DFT results

tetragonal In₅As₃Sb₂ [I-4m2, No. 119] by PBEsol (remark: doubtful) → elastic modulus C44 30.28 GPa, Poisson's ratio (Voigt–Reuss–Hill average) 0.302, Vickers hardness (empirical model) 3.430 GPa, longitudinal acoustic velocity (polycrystalline average) 3.768 km s⁻¹, transverse wave speed cT in a polycrystalline solid 2.008 km s⁻¹, θD from elastic constants 213.2 K
orthorhombic boron arsenide (BAs) [Fmm2, No. 42] by GFN1-xTB (tight binding) (remark: without LO-TO splitting) → ω_max(Γ) 860 1/cm [lab value: BAs (zinc blende, F-43m): highest zone-centre phonon 698 cm⁻¹ (single crystal, 294 K, Raman spectroscopy)]
ZnSnS2 [P4mm], on the lattice of CdSnS2 by SCAN → average DOS within approximately ±0.2 eV of the Fermi level 0.157 states/eV per atom, avg. Fermi velocity vF 3.839 10⁵ m/s
monoclinic scandium aluminum nitride (Sc₅AlN₆) [C2/m, No. 12] by PET-OMAD-S+D3(BJ) (machine-learned potential) → modulus of rigidity (Hill average) 169.0 GPa, modulus of elasticity (Hill average) 403.6 GPa, Poisson's ratio (Voigt–Reuss–Hill average) 0.194, longitudinal acoustic velocity (polycrystalline average) 9.995 km s⁻¹, transverse wave speed cT in a polycrystalline solid 6.160 km s⁻¹, θD from elastic constants 926.0 K
monoclinic indium gallium arsenide (In₂Ga₃As₅) [C2, No. 5] by r2SCAN → computed direct band gap 0.595 eV [lab value: Ga0.6In0.4As (alloy, F-43m): band gap 0.9 eV (polycrystal, direct, n-type, extrapolated to 0 K, optical absorption)]
ZnY2Se4 [I-42m] by PBE → electron effective mass m* 0.73 m_0
ScAu2FeO4 [C2/m], +1% biaxial strain in the (001) plane by r2SCAN → magnetic moment 0.00 μ_B/atom
monoclinic palladium platinum cobalt oxide (PdPt₂Co₃O₆) [C2/m, No. 12], under an applied pressure of 4 GPa by PET-OMat-S (machine-learned potential) → volume per atom 10.3 Å^3/atom